DFT results

| Crystal | Symmetry | System | Theory | Remark | Result | measured |
|---|---|---|---|---|---|---|
| HfN | P63/mmc | -2.25% uniaxial strain along [0001], other dimensions held | GGA-PBEsol | doubtful | mean Fermi velocity 5.162 10⁵ m/s | - |
| Y3Fe2Co6Ni | R-3m | - | MS-PBEl | - | density of states within about 0.4 eV of the Fermi level 0.748 states/eV per atom; spin polarisation near the Fermi level -43.12 %; largest spin moment on one atom 2.659 μB | - |
| TiPtSe2Te2 | P3m1 | - | rev-vdW-DF2 | - | volume 24.1 Å³/atom | - |
| YFe2GeP | I4mm | -1.2% [110] uniaxial strain | PBEsol+DMFT | - | largest lasting moment of a d shell in the paramagnet 0.213 μB; largest instantaneous moment of a d shell 1.692 μB; mass enhancement of the quasiparticles 1.312 | - |
| HfOI2 | R3m | at a pressure of 1.5 GPa | HSE06+D3 | - | change in volume -4.880 % | - |
| ZrPd2O6 | P-31m | - | mBEEF | - | volume 11.3 Å³/atom | - |
| Sn | R-3m | - | r2SCAN+SOC | - | density of states within about 0.2 eV of the Fermi level 0.520 states/eV per atom; mean Fermi velocity 12.92 10⁵ m/s | - |
| Ag2CuInS4 | Fmm2 | - | GGA-PBEsol | - | theoretical band gap 0.00 eV | - |
| Mn2Li3Au3 | Pmmm | - | r²SCAN | not the ground state | density of states within about 0.2 eV of the Fermi level 0.405 states/eV per atom; spin polarisation near the Fermi level -36.78 %; largest spin moment on one atom 4.295 μB | - |
| tungstenite (WS2) | P6_3/mmc | sheared by +1.2% between the [11-20] and [1-100] axes | GFN1-xTB (tight binding) | - | hole mass (harmonic mean over directions) 0.640 m_e; energy relative to the unstrained cell 0.637 meV/atom; shear stress 0.992 GPa | WS2 (single layer, P63/mmc): hole mass = 0.39 m_e (monolayer, film, 300 K, parabolic fit of ARPES bands) |
| LaTaSbO6 | P312 | - | r²SCAN | - | volume 14.5 Å³/atom | - |
| Sr2CaSe3 | Cmcm | - | HSE06 | - | theoretical band gap 2.63 eV | - |